r2SCAN run on NbVFe₂ in P4/mmm, #123, (110) slab, film 3.9 angstroms in thickness (remark: doubtful) finished: net magnetic moment = 0.36 μB per atom
HSE06 run on Co₄InO₈ in F4̄3m, #216, (001) slab, film 4.1 angstroms in thickness finished: net magnetic moment = 0.08 μB per atom
LDA run on VIrCoAl in F-43m, (110) surface, 8.3 Å film finished: net magnetic moment = 0.04 μB per atom
MS-PBEl run on Mg₂TiAu₃ in P4/mmm, #123, (110) slab, film 8.9 angstroms in thickness finished: net magnetic moment = 0.21 μB per atom
HSE06 run on CoNi2 in Immm, (001) surface, 14.7 Å film (remark: doubtful: the cells may be in different spin or electronic states, so their differences needn't come from the stated change) finished: net magnetic moment = 1.19 μB per atom
HSEsol run on Mn₂Ga₂Si, film, in (0001) orientation,, thickness ≈ 10 Å, indices referred to the ordered cell, Al substituted for the outermost Ga finished: net magnetic moment = 1.01 μB per atom
PBEsol run on Ca3FeN3 in Cmcm, (001) surface, 12.4 Å film finished: net magnetic moment = 0.36 μB per atom
PBEsol+SOC run on rhombohedral EuOF finished: net magnetic moment = 1.99 μB per atom
rVV10 run on VPt₃S₂Se₆ in Pm, #6, atomically thin sheet, thickness of 2 layers finished: net magnetic moment = 0.08 μB per atom
PBEsol+SOC run on NpO₂ in Fm3̄m, #225 finished: net magnetic moment = 0.89 μB per atom
PBEsol+SOC run on UAsTe in P4/nmm, #129 finished: net magnetic moment = 0.60 μB per atom [experiment: UAsTe (I4/mmm): saturation moment per atom 0.43 μB (magnetization)]
r2SCAN run on Co₆Cu in C2/m, #12, (001) slab, film 14.7 angstroms in thickness finished: net magnetic moment = 1.60 μB per atom
r2SCAN run on Hf5Mn4Ru in P4/mmm finished: net magnetic moment = 0.96 μB per atom
r²SCAN+rVV10 run on Ti₂Pt₃Zn in C2/m, #12, (100) slab, film 8.2 angstroms in thickness finished: net magnetic moment = 0.10 μB per atom
HSE06 run on Co₂VGe₂ in I4/mmm, #139 (remark: doubtful: the cells may be in different spin or electronic states, so their differences needn't come from the stated change) finished: net magnetic moment = 0.61 μB per atom
r2SCAN run on VAu₈ in I4/mmm, #139 (remark: not the ground state) finished: net magnetic moment = 0.35 μB per atom